Within DFT-r2SCAN, MgLa2 (I4/mmm) (at 4.5 GPa) is found to have a DOS within ~0.2 eV of E_F of 0.953 states/eV per atom and an average Fermi velocity of 4.067 10⁵ m/s.
Within HSE06+D3(BJ), Lu2S3 (Pnma, No. 62) (using the Bi2S3 cell parameters) is found to have a calculated E_gap of 2.68 eV. In experiments on unstrained Lu2S3 (R-3c), the band gap is 3.2 eV.
TlSrO6Br (P312, No. 149) was studied in DFT (LDA), where its lowest optical phonon frequency at Γ (imaginary shown as negative) equals 22.56 1/cm.
Within DFT-r2SCAN, V7Ta (I4/mmm, No. 139) (+3% [001]/[100] shear strain) is found to have a DOS within ~0.2 eV of E_F of 1.677 states/eV per atom, an elastic strain energy of 0.408 meV/atom and a τ_shear of 0.395 GPa.